formula & space group & case & method & remark & result & experiment \\
\hline
C15 CaAl$_{2}$ & Fd-3m & - & optB88-vdW & - & cell volume per atom 21.1 Å3/atom & volume = 21.49 Å³/atom (diffraction) \\
Sr2YTaO6 & P21/c & - & r²SCAN0 & - & cell volume per atom 13.9 Å3/atom & volume = 14.04 Å³/atom (293 K, diffraction) \\
orthorhombic cesium lead bromide & Pnma & - & vdW-DF2 & it relaxed far from the starting structure & isotropic modulus of rigidity 5.93 GPa; isotropic Young's modulus 15.9 GPa; orientation-averaged Poisson's ratio 0.343; c$_{11}$ 27.5 GPa; c$_{12}$ 12.4 GPa; c$_{13}$ 15.8 GPa & Young's modulus = 15.8 GPa \\
L12 ZrRh$_{3}$ & - & - & rVV10 & - & cell volume per atom 15.9 Å3/atom & volume = 15.14 Å³/atom (diffraction) \\
silver iodate & Pca2$_{1}$ & - & r2SCAN & - & E$_{f}$ -0.32 eV per atom & formation enthalpy = -171.1 kJ/mol, or -0.3547 eV/atom (298 K) \\
Zr-Co compound Zr$_{2}$Co & I4/mcm & - & r²SCAN0 & - & E$_{f}$ -0.16 eV per atom & formation enthalpy = -79.3 kJ/mol (by direct synthesis calorimetry) \\
europium bismuth tungsten oxide EuBiW$_{2}$O$_{9}$ & Pnma & - & HSE06, corrected for spin-orbit coupling & - & computed band gap E$_{g}$ 2.82 eV & - \\
MnNb2O6 & Pbcn & - & revPBE & - & static k value 30.9 & static permittivity = 22.4 (ceramic, microwave frequency) \\
yttrium orthovanadate & I4$_{1}$/amd & - & PBE & - & highest Γ-point phonon frequency including LO-TO splitting 927 cm⁻¹ & - \\
europium phosphate & P2$_{1}$/c & - & RPBE, Reuss's bound, as under hydrostatic pressure & - & bulk elastic modulus 70 GPa & bulk modulus = 127 GPa (polycrystal) \\
CaZn2 & Imma & - & revTPSS & - & cell volume per atom 20.2 Å3/atom & - \\
La3Si2 & P4/mbm & - & MS2 & - & a-axis length 7.898 Å; c 4.411 Å & a = 7.87, c = 4.5 Å \\
tungsten tetrachloride & C2/m & - & PBEsol & - & a-axis length 12.241 Å; b-axis length 6.402 Å; c 8.370 Å; crystallographic angle β 130.84 ° & a = 11.782, b = 6.475, c = 8.062 Å (single crystal, single-crystal X-ray diffraction, on the paper's own axes) \\
1T-TiSe2 & P-3m1 & - & rVV10, Reuss's bound, as under hydrostatic pressure & - & bulk elastic modulus 36 GPa & - \\
EuCdGeSe4 & Ama2 & - & r²SCAN+D4 & - & Eu spin moment 6.86 Bohr magnetons & - \\
barium gadolinium indium telluride Ba$_{2}$GdInTe$_{5}$ & Cmc2$_{1}$ & - & r2SCAN & - & cell volume per atom 37.4 Å3/atom & volume = 35.32 Å³/atom (153 K, diffraction) \\
B1 rubidium iodide & - & - & r²SCAN+D3 & - & E$_{f}$ -1.74 eV per atom & formation enthalpy = -334 kJ/mol, or -1.73 eV/atom (cubic, 298 K) \\
Ba6BiB3S12 & P21/c & - & PBE0 & - & E$_{f}$ -1.57 eV per atom & - \\
cesium terbium cadmium selenide CsTbCdSe$_{3}$ & Cmcm & structure relaxed with r2SCAN+rVV10 & an optimally tuned hybrid & 4f levels left out & computed minimum direct energy gap 3.85 eV & band gap = 2.67 eV (single crystal, (010) face) \\
tetragonal cesium superoxide & - & - & r²SCAN0 & - & cell volume per atom 23.5 Å3/atom & volume = 24.55 Å³/atom (diffraction) \\
D022 NbAl3 & I4/mmm & - & RPBE & - & cell volume per atom 16.3 Å3/atom & - \\
pseudobrookite-type magnesium dititanate & - & - & PBE+D3 & - & E$_{f}$ -3.02 eV per atom & formation enthalpy = -2509.3 kJ/mol (298 K, solution calorimetry) \\
Sr2InNbO6 & P21/c & - & r²SCANh & - & computed minimum direct energy gap 5.30 eV & - \\
calcium metaniobate & Pbcn & - & MS2 & - & a-axis length 15.013 Å; b-axis length 5.782 Å; c 5.207 Å & a = 14.986, b = 5.748, c = 5.225 Å (powder, X-ray diffraction, on the paper's own axes) \\
alpha-cadmium phosphide & - & - & HSEsol & - & computed minimum direct energy gap 0.65 eV & band gap = 0.55 eV (bulk) \\
tetragonal strontium carbide & - & - & vdW-DF3-opt2 & - & cell volume per atom 18.6 Å3/atom & volume = 19.09 Å³/atom (diffraction) \\
silver orthoperiodate & R-3c & - & vdW-DF3-opt2 & - & E$_{f}$ -0.27 eV per atom & - \\
langasite-type STGS & - & - & r²SCANh & - & E$_{f}$ -2.95 eV per atom & - \\
Cd$_{4}$As$_{2}$Br$_{3}$ & Pa-3 & - & r²SCAN+D3 & - & cell volume per atom 28.0 Å3/atom & volume = 27.95 Å³/atom (150 K, diffraction) \\
SrGeO3 & Pm-3m & - & revPBE & - & a-axis length 3.881 Å & - \\
barium indium selenide Ba$_{2}$In$_{2}$Se$_{5}$ & Pbca & - & revPBE+D3 & - & E$_{f}$ -1.28 eV per atom & - \\
lead tetraborate & Pmn2$_{1}$ & - & PET-MAD (a learned potential that was trained on r²SCAN), at its own relaxed structure and not DFT's & - & E$_{f}$ -2.44 eV per atom & formation enthalpy = -2858 kJ/mol (298 K) \\